Calculated properties

| Formula | Symmetry | Case | Method | Remark | Result | experimental value |
|---|---|---|---|---|---|---|
| NiPtSi₂(010) surface | Pmc2₁ | 5.9 Å thick film | r²SCAN | - | DOS near EF (about ±0.2 eV) 0.625 states/eV per atom | - |
| CoNiSi2 | P21 | (001) surface, 8.9 Å film | r²SCAN | - | DOS near EF (about ±0.2 eV) 0.470 states/eV per atom | - |
| As₂Co₂Sr(101) surface | I4/mmm | 7.5 Å thick film | vdW-DF-cx | - | DOS near EF (about ±0.2 eV) 0.551 states/eV per atom; max. atomic spin moment ms 0.001 μB | - |
| AuPt | - | (110) film, about 8 Å thick, with Li for the outermost Au | GGA-PBE | - | DOS near EF (about ±0.2 eV) 0.506 states/eV per atom | - |
| AgCdLi₂ | F-43m | - | GGA-PBEsol | - | DOS near EF (about ±0.2 eV) 0.357 states/eV per atom; mean Fermi velocity ⟨vF⟩ 9.435 10⁵ m/s; Voigt–Reuss–Hill shear modulus 13.33 GPa; polycrystalline Young's modulus (Hill) 36.68 GPa; elastic constant C11 52.84 GPa; elastic constant C12 47.63 GPa | - |
| Au (gold) | Fm-3m | (111)-oriented surface, 16.5 Å thick film | PBEsol+D3(BJ) | - | DOS near EF (about ±0.2 eV) 0.299 states/eV per atom | - |
| As (arsenic) | Cmce | 2D form, layer count 5 | r²SCAN | - | DOS near EF (about ±0.2 eV) 0.054 states/eV per atom | - |
| AuCuSn₂ | - | (10-10)-oriented slab, around 8 Å in thickness | PBE+D3 | - | DOS near EF (about ±0.2 eV) 0.609 states/eV per atom | - |
| MoS₆VW | Cm | 2D form, layer count 2 | r2SCAN+D3(BJ) | - | DOS near EF (about ±0.2 eV) 0.372 states/eV per atom | - |
| LaSi | Cmcm | (100) surface, 11.5 Å film | r²SCAN | - | DOS near EF (about ±0.2 eV) 0.779 states/eV per atom | - |
| CNb₂P(11-20) surface | P6₃/mmc | 8.2 Å thick film | rev-vdW-DF2 | - | DOS near EF (about ±0.2 eV) 0.628 states/eV per atom | - |
| Fe2O3 | R-3c | - | AM05 | - | DOS near EF (about ±0.2 eV) 0.849 states/eV per atom; DOS spin polarization near EF -90.76 %; max. atomic spin moment ms 0.943 μB | ordered moment = 4.6 μB (for Fe) |
| FeB-type NiY | - | - | r²SCAN | - | DOS near EF (about ±0.2 eV) 0.684 states/eV per atom | - |
| Sr₂CuO₃ (distrontium cuprate) | Immm | - | GGA-PBEsol | - | DOS near EF (about ±0.2 eV) 0.122 states/eV per atom | - |
| MnV(110) surface | Pm-3m | 4.1 Å thick film | GGA-PBEsol | doubtful | DOS near EF (about ±0.2 eV) 1.400 states/eV per atom | - |
| Al2Cu | P-3m1 | (10-10) surface, 14.7 Å film | GGA-PBEsol | doubtful | DOS near EF (about ±0.2 eV) 0.371 states/eV per atom | - |